First-principles data

formula	space group	method	remark	result	experimental value
Co3Cu4Ni	Pm, no. 6	EAM (force field)	-	Voigt–Reuss–Hill shear modulus 64.66 GPa; VRH-averaged elastic modulus E 168.3 GPa; highest zone-center phonon frequency of the computed cell 301.4 cm^-1; E_mix (ref. Co3Ni5 and Co3Cu5, both P2/m) 5.168 meV atom⁻¹; VRH Poisson's ratio 0.302; longitudinal wave speed cL in a polycrystal 5.057 km/s	-
RbHgBr3	C2/m, no. 12	PET-OMat-S (machine-learned potential)	-	Voigt–Reuss–Hill shear modulus 3.08 GPa; VRH-averaged elastic modulus E 8.07 GPa; VRH Poisson's ratio 0.309; longitudinal wave speed cL in a polycrystal 1.609 km/s; speed of sound (shear waves, polycrystal) 0.847 km/s; elastic Debye temperature θD 81.99 K	-
orthorhombic GdScO3	-	GGA-PBEsol	-	Voigt–Reuss–Hill shear modulus 84.92 GPa; VRH-averaged elastic modulus E 219.3 GPa; maximum site-projected spin moment 6.850 μ_B; VRH Poisson's ratio 0.291; longitudinal wave speed cL in a polycrystal 6.531 km/s; speed of sound (shear waves, polycrystal) 3.545 km/s	longitudinal speed of sound 6.567 km/s, transverse speed of sound 3.55 km/s (averaged as for a polycrystal, from the elastic constants)
Ag3CdHg2P3S12	C2, no. 5	PET-MAD-S 1.6 (machine-learned potential)	-	Voigt–Reuss–Hill shear modulus 9.32 GPa; VRH-averaged elastic modulus E 25.48 GPa; highest zone-center phonon frequency of the computed cell 532.5 cm^-1; E_mix (ref. AgHgPS4 and AgCdPS4, both I-4) -0.153 meV atom⁻¹; VRH Poisson's ratio 0.367; longitudinal wave speed cL in a polycrystal 3.240 km/s	-
Ti4Ag3	I4/mmm, no. 139	PET-OMat-S (machine-learned potential)	-	Voigt–Reuss–Hill shear modulus 38.09 GPa; VRH-averaged elastic modulus E 101.1 GPa; elastic constant C11 172.6 GPa; elastic constant C12 31.69 GPa; elastic constant C13 87.50 GPa; elastic constant C33 120.9 GPa	-
Y3PSe2	P-3m1	PET-OMat-S (machine-learned potential)	-	Voigt–Reuss–Hill shear modulus 40.54 GPa; VRH-averaged elastic modulus E 103.1 GPa; elastic constant C11 129.3 GPa; elastic constant C12 39.86 GPa; elastic constant C13 58.89 GPa; elastic constant C33 104.6 GPa	-
NbVC	Pnma, no. 62	SevenNet-l3i5 (machine-learned potential)	-	Voigt–Reuss–Hill shear modulus 68.91 GPa; VRH-averaged elastic modulus E 184.7 GPa; VRH Poisson's ratio 0.340; longitudinal wave speed cL in a polycrystal 6.452 km/s; speed of sound (shear waves, polycrystal) 3.178 km/s; elastic Debye temperature θD 456.0 K	-
Ca2TeF2	Fmmm	PET-MAD-S 1.6 (machine-learned potential)	-	Voigt–Reuss–Hill shear modulus 34.64 GPa; VRH-averaged elastic modulus E 86.48 GPa; VRH Poisson's ratio 0.248; longitudinal wave speed cL in a polycrystal 4.987 km/s; speed of sound (shear waves, polycrystal) 2.886 km/s; elastic Debye temperature θD 353.6 K	-
Rb2CaZn2Se4	C2/m, no. 12	HSE	-	Voigt–Reuss–Hill shear modulus 15.74 GPa; VRH-averaged elastic modulus E 39.31 GPa; VRH Poisson's ratio 0.249; longitudinal wave speed cL in a polycrystal 3.331 km/s; speed of sound (shear waves, polycrystal) 1.926 km/s; elastic Debye temperature θD 208.1 K	-
La4HF3Cl8	Imm2, no. 44	rVV10	-	Voigt–Reuss–Hill shear modulus 16.68 GPa; VRH-averaged elastic modulus E 42.74 GPa; highest zone-center phonon frequency of the computed cell 1071 cm^-1; E_mix (ref. LaHCl2 and LaFCl2, both P63/mmc) 2.266 meV atom⁻¹; VRH Poisson's ratio 0.281	-
Cd3Hg2STe4	R3m, no. 160	PET-OMat-S (machine-learned potential)	-	Voigt–Reuss–Hill shear modulus 13.87 GPa; VRH-averaged elastic modulus E 36.89 GPa; elastic constant C11 58.59 GPa; elastic constant C12 26.33 GPa; elastic constant C13 23.34 GPa; elastic constant C33 62.53 GPa	-
Hf6C3O2	C2/m	MACE-MPA-0 (machine-learned potential)	-	Voigt–Reuss–Hill shear modulus 108.4 GPa; VRH-averaged elastic modulus E 276.6 GPa; highest zone-center phonon frequency of the computed cell 505.2 cm^-1; VRH Poisson's ratio 0.276; longitudinal wave speed cL in a polycrystal 5.184 km/s; speed of sound (shear waves, polycrystal) 2.884 km/s	-
Ti2Pt6Cu3Ag	Cm, no. 8	EAM (force field)	doubtful: it relaxed to a cell whose proportions differ from the given one's by over 8%	Voigt–Reuss–Hill shear modulus 60.28 GPa; VRH-averaged elastic modulus E 164.9 GPa; highest zone-center phonon frequency of the computed cell 268.9 cm^-1; E_mix (ref. TiPt3Ag2 and TiPt3Cu2, both Cmmm) 12.64 meV atom⁻¹; VRH Poisson's ratio 0.368; longitudinal wave speed cL in a polycrystal 4.367 km/s	-
RhPt3Cu12	P4/mmm, no. 123	PET-MAD-S 1.6 (machine-learned potential)	-	Voigt–Reuss–Hill shear modulus 69.86 GPa; VRH-averaged elastic modulus E 183.8 GPa; elastic constant C11 220.6 GPa; elastic constant C12 137.9 GPa; elastic constant C13 139.1 GPa; elastic constant C33 218.0 GPa	-
RbKCd2As2	P-3m1, no. 164	MACE-MPA-0 (machine-learned potential)	-	Voigt–Reuss–Hill shear modulus 14.65 GPa; VRH-averaged elastic modulus E 37.13 GPa; elastic constant C11 71.96 GPa; elastic constant C12 33.53 GPa; elastic constant C13 11.31 GPa; elastic constant C33 25.48 GPa	-
Zr2TiN	Immm, no. 71	PET-OMAD-S (machine-learned potential)	-	Voigt–Reuss–Hill shear modulus 60.85 GPa; VRH-averaged elastic modulus E 157.3 GPa; VRH Poisson's ratio 0.293; longitudinal wave speed cL in a polycrystal 5.807 km/s; speed of sound (shear waves, polycrystal) 3.143 km/s; elastic Debye temperature θD 410.5 K	-
Nb6ON5	I4/mmm, no. 139	MACE-MPA-0 (machine-learned potential)	-	Voigt–Reuss–Hill shear modulus 114.0 GPa; VRH-averaged elastic modulus E 293.5 GPa; highest zone-center phonon frequency of the computed cell 664.3 cm^-1; VRH Poisson's ratio 0.287; longitudinal wave speed cL in a polycrystal 7.494 km/s; speed of sound (shear waves, polycrystal) 4.093 km/s	-
Ba2Mg2AlGa	Imma, no. 74	PET-OMAD-S (machine-learned potential)	-	Voigt–Reuss–Hill shear modulus 12.13 GPa; VRH-averaged elastic modulus E 31.15 GPa; highest zone-center phonon frequency of the computed cell 233.6 cm^-1; E_mix (ref. BaMgGa and BaMgAl, both P4/nmm) 2.282 meV atom⁻¹; VRH Poisson's ratio 0.284; longitudinal wave speed cL in a polycrystal 3.242 km/s	-
Ir3Ni	Pmmm, no. 47	PET-OMat-S (machine-learned potential)	-	Voigt–Reuss–Hill shear modulus 158.0 GPa; VRH-averaged elastic modulus E 403.7 GPa; VRH Poisson's ratio 0.277; longitudinal wave speed cL in a polycrystal 5.157 km/s; speed of sound (shear waves, polycrystal) 2.863 km/s; elastic Debye temperature θD 396.9 K	-
Ca2WSeO8	P2/c, no. 13	PET-OMat-S (machine-learned potential)	-	Voigt–Reuss–Hill shear modulus 28.57 GPa; VRH-averaged elastic modulus E 75.98 GPa; highest zone-center phonon frequency of the computed cell 872.5 cm^-1; VRH Poisson's ratio 0.330; longitudinal wave speed cL in a polycrystal 4.793 km/s; speed of sound (shear waves, polycrystal) 2.415 km/s	-
Cu2CdO4	I4_1/a, no. 88	GGA-PBEsol	-	Voigt–Reuss–Hill shear modulus 52.55 GPa; VRH-averaged elastic modulus E 140.5 GPa; elastic constant C11 193.1 GPa; elastic constant C12 96.15 GPa	-
BeAg2Cl4	I-42m, no. 121	GGA-PBEsol	-	Voigt–Reuss–Hill shear modulus 3.61 GPa; VRH-averaged elastic modulus E 10.23 GPa; elastic constant C11 22.45 GPa; elastic constant C12 17.16 GPa; elastic constant C13 22.00 GPa; elastic constant C33 30.11 GPa	-
Zr3SiGe2	C2/c, no. 15	PET-OMAD-S (machine-learned potential)	-	Voigt–Reuss–Hill shear modulus 75.95 GPa; VRH-averaged elastic modulus E 190.3 GPa; highest zone-center phonon frequency of the computed cell 346.2 cm^-1; E_mix (ref. ZrSi and ZrGe, both Cmcm) 6.707 meV atom⁻¹; VRH Poisson's ratio 0.253; longitudinal wave speed cL in a polycrystal 5.776 km/s	-
Sc6S5	C2/m, no. 12	PET-OMat-S (machine-learned potential)	-	Voigt–Reuss–Hill shear modulus 43.93 GPa; VRH-averaged elastic modulus E 112.5 GPa; VRH Poisson's ratio 0.280; longitudinal wave speed cL in a polycrystal 6.459 km/s; speed of sound (shear waves, polycrystal) 3.571 km/s; elastic Debye temperature θD 445.1 K	-
CsLiHgSe2	I-4m2, no. 119	r²SCAN	-	Voigt–Reuss–Hill shear modulus 13.98 GPa; VRH-averaged elastic modulus E 35.13 GPa; elastic constant C11 52.94 GPa; elastic constant C12 9.50 GPa; elastic constant C13 14.58 GPa; elastic constant C33 35.15 GPa	-
In2PSb	Ima2, no. 46	GGA-PBEsol	-	Voigt–Reuss–Hill shear modulus 23.92 GPa; VRH-averaged elastic modulus E 62.19 GPa; VRH Poisson's ratio 0.300; Vickers hardness (empirical model) 3.611 GPa; longitudinal wave speed cL in a polycrystal 3.965 km/s; speed of sound (shear waves, polycrystal) 2.119 km/s	-
NaCaCoH6	F-43m, no. 216	GGA-PBEsol	-	Voigt–Reuss–Hill shear modulus 33.28 GPa; VRH-averaged elastic modulus E 80.78 GPa; elastic constant C11 91.62 GPa; elastic constant C12 24.71 GPa; elastic constant C44 33.16 GPa	-
Ca2HfPbO6	P2_1/c, no. 14	MACE-MPA-0 (machine-learned potential)	-	Voigt–Reuss–Hill shear modulus 71.51 GPa; VRH-averaged elastic modulus E 183.9 GPa; VRH Poisson's ratio 0.286; longitudinal wave speed cL in a polycrystal 5.878 km/s; speed of sound (shear waves, polycrystal) 3.217 km/s; elastic Debye temperature θD 448.5 K	-
Mg5BeNiO8	Immm	r²SCAN	-	Voigt–Reuss–Hill shear modulus 105.6 GPa; VRH-averaged elastic modulus E 259.5 GPa; VRH Poisson's ratio 0.229; longitudinal wave speed cL in a polycrystal 8.841 km/s; speed of sound (shear waves, polycrystal) 5.245 km/s; elastic Debye temperature θD 826.8 K	-
Fe4CoNiSn6	Immm, no. 71	PET-OMat-S (machine-learned potential)	-	Voigt–Reuss–Hill shear modulus 39.01 GPa; VRH-averaged elastic modulus E 102.3 GPa; highest zone-center phonon frequency of the computed cell 251.3 cm^-1; E_mix (ref. Fe2CoSn3 and Fe2NiSn3, both Cmmm) 0.691 meV atom⁻¹; VRH Poisson's ratio 0.312; longitudinal wave speed cL in a polycrystal 4.164 km/s	-
NaSr4B3N6	Im-3m, no. 229	HSE	-	Voigt–Reuss–Hill shear modulus 43.48 GPa; VRH-averaged elastic modulus E 109.8 GPa; elastic constant C11 156.6 GPa; elastic constant C12 37.48 GPa; elastic constant C44 35.15 GPa; VRH Poisson's ratio 0.263	-
Sr3CaY2O6	Cm, no. 8	MACE-MPA-0 (machine-learned potential)	-	Voigt–Reuss–Hill shear modulus 54.79 GPa; VRH-averaged elastic modulus E 131.7 GPa; highest zone-center phonon frequency of the computed cell 324.0 cm^-1; E_mix (ref. Ca2YO3 and Sr2YO3, both P-3m1) 4.986 meV atom⁻¹; VRH Poisson's ratio 0.202; longitudinal wave speed cL in a polycrystal 5.460 km/s	-